| Formula | Space group | Functional | Result | experiment |
|---|---|---|---|---|
| trigonal Tl₂O | P3̄m1, #164 | vdW-DF-cx | volume 22.7 Å³ per atom | Tl2O (R-3m): volume 22.51 Å³/atom (diffraction) |
| monoclinic NaBiS₂ | C2/c, #15 | rev-vdW-DF2 | energy of formation -0.79 eV per atom | - |
| monoclinic CuSO₄ | P2₁/m, #11 | r2SCAN | net moment 0.00 μB per atom | - |
| tetragonal MgV₂H₇ | I4mm, #107 | r2SCAN | energy of formation -0.20 eV per atom | - |
| monoclinic TlLa₂Cl₇ | C2/m, #12 | HSE06 | volume 26.9 Å³ per atom | - |
| monoclinic CeZrV₂Ge₂ | P2₁/m, #11 | PBE | net moment 0.00 μB per atom | - |
| orthorhombic CsAgLaBrCl₄ | Ima2, #46 | r2SCAN+rVV10 | energy of formation -2.10 eV per atom | - |
| tetragonal LiYO2 | I41/amd | r2SCAN | net moment 0.00 μB per atom | - |